First-principles data

crystal; space group; case; theory; remark; mean atomic volume [A^3/atom]; expt.
Tl2SeCl4Br2; I4/mmm; -; DFT-PBEsol; -; 27.1; -
C6H8N10O10; P-1; +0.8% biaxial strain in the (010) plane; r²SCAN+D3(BJ); -; 9.9; unstrained C6H8N10O10 (P-1): volume 10.11 Å³/atom (173 K, diffraction)
Na2ScTiO4; P2/m; -; MACE-MPA-0 (machine-learned potential); -; 11.5; -
PtB (platinum monoboride); R-3m; -; rev-vdW-DF2; -; 11.6; PtB (P63/mmc): volume 9.91 Å³/atom (diffraction)
Pd6MnNiS8; P2/m; -0.5% uniaxial strain along [100]; DFT-r2SCAN; -; 17.2; -
CH4N2Se; P4/nmm; -; SevenNet-0+D3(BJ) (machine-learned potential); doubtful: it relaxed to a cell whose proportions differ from the given one's by over 8%; 11.0; -
AgZnGaS3; Cm; +2% biaxial strain in the (001) plane; DFT-PBEsol; -; 20.7; -
RhAuCd2In2; P4/mmm; -; DFT-r2SCAN; -; 22.2; -
Au5Ag4Bi; P3m1; -; BEEF-vdW; -; 22.6; -
LuNiSi2; Cmcm; -; SevenNet-l3i5 (machine-learned potential); doubtful: it relaxed to a cell whose proportions differ from the given one's by over 8%; 15.6; -
CdS (cadmium sulfide); R3m; -; DFT-HSE06; -; 25.5; CdS (F-43m): volume 24.81 Å³/atom (diffraction)
NbTa; Cmmm; -; DFT-r2SCAN; -; 18.0; -